First-principles data

| crystal | space group | system | measured | theory | atomic volume [Å3/atom] |
|---|---|---|---|---|---|
| NbNF2 | Pna21 | - | - | r2SCAN+rVV10 | 15 |
| SnRu2Se4 | Pnma | - | - | r2SCAN+rVV10 | 21 |
| Hf5Fe2Cu | P4/mmm | - | - | DFT (r2SCAN) | 18 |
| Cs5Ni2Fe3O10 | C2 | - | - | r2SCAN+U | 18 |
| Y5C | C2/m | - | - | DFT (r2SCAN) | 29 |
| PbInTeI | Pmm2 | - | - | r2SCAN+rVV10 | 37 |
| PtN2O7 | P-1 | - | - | r2SCAN+rVV10 | 12 |
| ZrTi2Nb | P-3m1 | - | - | DFT (r2SCAN) | 19 |
| Hf5C2 | Cm | - | - | DFT (r2SCAN) | 17 |
| AgGeF3 | P2_1/c | - | - | r2SCAN+rVV10 | 16 |
| Ca3HfO5 | C2/m | - | - | DFT (r2SCAN) | 15 |
| NaIO3 (sodium iodate) | R3c | - | NaIO3 (Pna21): volume = 14.94 Å³/atom (diffraction) | DFT (r2SCAN) | 16 |
| PtHfIrO6 | P2_1/c | - | - | DFT (r2SCAN) | 11 |
| Ba3BiSnO4 | P4/nmm | without spin polarization | - | DFT (r2SCAN) | 22 |
| ZrMo2O7 | Pnna | - | - | r2SCAN+rVV10 | 12 |
| Ba5C2F2 | C2/m | - | - | DFT (r2SCAN) | 33 |
| CaNb4Pd2 | P1 | - | - | DFT (r2SCAN) | 18 |
| NaRuO3 | R-3 | - | - | DFT (r2SCAN) | 12 |
| PtIn2Se5 | R-3m | - | - | r2SCAN+rVV10 | 26 |
| Fe2AlSn | P6/mmm | - | - | DFT (r2SCAN) | 17 |
| Ta3Mo3C | Cm | - | - | DFT (r2SCAN) | 15 |
| W2CuSn | P3 | - | - | DFT (r2SCAN) | 19 |
| CrB2 | P63/mmc | - | CrB2 (P6/mmm): volume = 7.82 Å³/atom (diffraction) | DFT (r2SCAN) | 8 |
| Ti3OsReO10 | P-421m | - | - | r2SCAN+U | 11 |